## cubic Sr<sub>2</sub>NiWO<sub>6</sub> [Fm-3m]
HSEsol results
theoretical bandgap: 3.7 eV
experiment: Sr2NiWO6 (I4/m): optical gap = 3.17 eV (from a Tauc plot for direct transitions, at room temperature, by diffuse reflectance, on a powder)